DFT results

MoTlOCl₄ (C2), +1.5% biaxial strain in the (100) plane; optB86b-vdW+U; maximum site-projected spin moment: 0.936 μB
AgAuAl2O4 (P-6m2); TASK; calculated band gap Eg: 1.12 eV
LiBaAs (P6₃/mmc); PBEsol; volume: 26.4 A^3/atom
SiGeC₃ (Cm); HSE12 (remark: doubtful: the cell is unstable against strain in DFT); compression modulus: 216 GPa
CaLa₂Ir (R3̄m); HSE06; volume: 38.5 A^3/atom
Sc2CS (I-42d); LDA; calculated band gap Eg: 0.87 eV
Pt₂Mg₃In (Pn3̄m); WC (remark: doubtful); electronic density of states near the Fermi level (within about 0.4 eV): 0.392 states/eV per atom
LaAuOSe (P4/nmm); r²SCAN; lowest optical phonon frequency at Γ (imaginary shown as negative): -74.94 cm⁻¹
Hf₂Ga (I4/mmm); optB86b-vdW; volume: 19.6 A^3/atom; vs expt.: Hf2Ga (I4/mcm): volume = 19.74 Å³/atom (diffraction)
Ti₃Mo₂WGe₂Si (Amm2); r2SCAN-L; calculated band gap Eg: 0.00 eV
InAl₄P₄As (R3m), +2% uniaxial strain along [1-100]; HSE06; calculated band gap Eg: 1.83 eV
VSnPtSe6 (Cm); HSE06+D3(BJ); volume: 20.9 A^3/atom
Au₂Sb (Fm3̄m); PBEsol; volume: 22.5 A^3/atom
Sr₂Sb₂O₂S₃ (C2/m), +2.4% biaxial strain in the (001) plane, other dimensions held; PBEsol+D3; elastic strain energy: 10.46 meV per atom; half-trace of the in-plane stress tensor (compression negative): 3.113 GPa
rock-salt SrO (Fm3̄m), -2.4% uniaxial strain along [111], other dimensions held; r2SCAN+D4; lowest optical phonon frequency at Γ (imaginary shown as negative): 228.3 cm⁻¹; relative permittivity εr (electronic contribution, averaged over directions): 3.534; directionally averaged long-wavelength refractive index: 1.880; birefringence Δn (ne − no): -0.008; vs expt.: unstrained SrO (Fm-3m): electronic permittivity = 3.3 (square of refractive index), refractive index = 1.87 (at 589.3 nm, 293 K)
Al3BN2As2 (P3m1); MACE-MPA-0 (machine-learned potential) (remark: without LO-TO splitting); highest optical phonon frequency at Γ: 651 cm⁻¹
rutile-type ZrO2 (P42/mnm), at 2 GPa; HSE06; calculated minimum direct band gap: 5.189 eV; vs expt.: ZrO2 (monoclinic, P21/c) at ambient pressure: smallest direct gap = 5.3 eV (electron energy loss spectroscopy)
In₂AlNAs₂ (P3m1); r²SCAN (remark: without LO-TO splitting); highest optical phonon frequency at Γ: 688 cm⁻¹
CdZn₂SeTe₂ (I4̄m2); PBEsol; compression modulus: 51 GPa
RbAuF₆ (R3̄); SevenNet-0+D3(BJ) (machine-learned potential); volume: 16.7 A^3/atom
Ga₅In₃N₈ (P3m1); r2SCAN+rVV10; formation enthalpy: -0.42 eV atom⁻¹
InBrCl₂ (P1); N12-SX; calculated band gap Eg: 4.35 eV
Lu2Sc2InN5 (R3m); PBEsol (remark: without LO-TO splitting); highest optical phonon frequency at Γ: 606 cm⁻¹
In2BNP2 (Cm); r²SCAN; density ρ: 5.118 g/cm^3; mean nearest-neighbour distance: 1.935 Å; lattice constant a: 11.85 Å; lattice parameter b: 3.601 Å; unit cell dimension c: 5.295 Å; interaxial angle β in the conventional cell: 114.7 °